{"formula": "A15 SnV3", "case": "-1% uniaxial strain along [110]", "xc": "r2SCAN meta-GGA", "remark": "without LO-TO splitting", "top zone-centre optical mode [cm^-1]": 267}
{"formula": "monoclinic As2PSc6Se3", "sg": "C2/m, No. 12", "case": "+2.4% uniaxial strain along [100]", "xc": "DFT (PBEsol)", "remark": "without LO-TO splitting", "top zone-centre optical mode [cm^-1]": 309}
{"formula": "orthorhombic Ba4CuPt2Sb4Zn", "sg": "Imm2, No. 44", "xc": "PET-OMat-S (machine-learned potential)", "remark": "without LO-TO splitting", "top zone-centre optical mode [cm^-1]": 170}
{"formula": "HfGeO4", "sg": "I-4m2", "xc": "DFT (PBEsol)", "remark": "without LO-TO splitting", "top zone-centre optical mode [cm^-1]": 734}
{"formula": "rhombohedral Cd3S4SeZn2", "sg": "R3m, No. 160", "case": "-1% uniaxial strain along [11-20]", "xc": "Stillinger-Weber (force field)", "remark": "without LO-TO splitting", "top zone-centre optical mode [cm^-1]": 445}
{"formula": "tetragonal Fe3NiTi8", "sg": "P422, No. 89", "xc": "PET-OMat-S (machine-learned potential)", "remark": "without LO-TO splitting", "top zone-centre optical mode [cm^-1]": 306}
{"formula": "cubic CaIn3", "sg": "Pm-3m, No. 221", "xc": "DFT (PBEsol)", "remark": "without LO-TO splitting", "top zone-centre optical mode [cm^-1]": 184}
{"formula": "orthorhombic Hg3Se2Te", "sg": "Pmm2, No. 25", "xc": "Stillinger-Weber (force field)", "remark": "without LO-TO splitting", "top zone-centre optical mode [cm^-1]": 212}
{"formula": "cubic NiRuTaZn", "sg": "F-43m, No. 216", "xc": "r2SCAN meta-GGA", "remark": "without LO-TO splitting", "top zone-centre optical mode [cm^-1]": 211}
{"formula": "Ca3AlO", "sg": "Pm-3m", "case": "+1% uniaxial strain along [110], other dimensions held", "xc": "r2SCAN meta-GGA", "remark": "without LO-TO splitting", "top zone-centre optical mode [cm^-1]": 288}
{"formula": "rutile O2Ti", "sg": "P42/mnm, No. 136", "case": "at 2.5 GPa", "xc": "r2SCAN meta-GGA", "remark": "without LO-TO splitting", "top zone-centre optical mode [cm^-1]": 825, "experimental value": "O2Ti (rutile, P42/mnm) at ambient pressure: highest zone-centre phonon = 826 cm⁻¹ (Raman-active B2g mode)"}
{"formula": "tetragonal NiPd2Sc3", "sg": "P4/mmm, No. 123", "case": "-3% uniaxial strain along [110], other dimensions held", "xc": "MACE-MPA-0 (machine-learned potential)", "remark": "without LO-TO splitting", "top zone-centre optical mode [cm^-1]": 223}
{"formula": "tetragonal CuGe2Ta", "sg": "P4/mmm, No. 123", "xc": "DFT (PBEsol)", "remark": "without LO-TO splitting", "top zone-centre optical mode [cm^-1]": 233}
{"formula": "CaRh2TlSi", "sg": "I4mm", "case": "at 5 GPa", "xc": "HSE06 hybrid DFT", "remark": "without LO-TO splitting", "top zone-centre optical mode [cm^-1]": 399}
{"formula": "T′-type La3Ni2O6", "xc": "DFT (PBEsol)", "remark": "without LO-TO splitting", "top zone-centre optical mode [cm^-1]": 491}
{"formula": "rhombohedral Pb3S3SeZn", "sg": "R3m, No. 160", "xc": "MACE-MPA-0 (machine-learned potential)", "remark": "doubtful: this method may have relaxed the cell to another structure than the given one; without LO-TO splitting", "top zone-centre optical mode [cm^-1]": 261}
{"formula": "MgSnO3", "sg": "Cmcm", "xc": "DFT (PBEsol)", "remark": "without LO-TO splitting", "top zone-centre optical mode [cm^-1]": 660}
{"formula": "monoclinic Cu2Pt", "sg": "C2/m, No. 12", "xc": "DFT (PBEsol)", "remark": "without LO-TO splitting", "top zone-centre optical mode [cm^-1]": 240}
{"formula": "orthorhombic BaS3Sr2", "sg": "Immm, No. 71", "xc": "DFT (PBEsol)", "remark": "without LO-TO splitting", "top zone-centre optical mode [cm^-1]": 298}
{"formula": "MgMo2S4", "sg": "Fd-3m", "xc": "r2SCAN meta-GGA", "remark": "without LO-TO splitting", "top zone-centre optical mode [cm^-1]": 434}
{"formula": "NbCo2Cu", "sg": "Fm-3m", "case": "+0.75% biaxial strain in the (001) plane", "xc": "r2SCAN meta-GGA", "remark": "without LO-TO splitting", "top zone-centre optical mode [cm^-1]": 250}
{"formula": "rhombohedral AuGaLaNi", "sg": "R3m, No. 160", "xc": "SevenNet-0 (machine-learned potential)", "remark": "without LO-TO splitting", "top zone-centre optical mode [cm^-1]": 196}
{"formula": "tetragonal C2Cr2Sr", "sg": "I4/mmm, No. 139", "xc": "MACE-MPA-0 (machine-learned potential)", "remark": "without LO-TO splitting", "top zone-centre optical mode [cm^-1]": 506}
{"formula": "hexagonal KO", "sg": "P-62m, No. 189", "xc": "DFT (PBEsol)", "remark": "without LO-TO splitting", "top zone-centre optical mode [cm^-1]": 860, "experimental value": "KO (Cmce): highest zone-centre phonon = 762 cm⁻¹ (powder, Raman)"}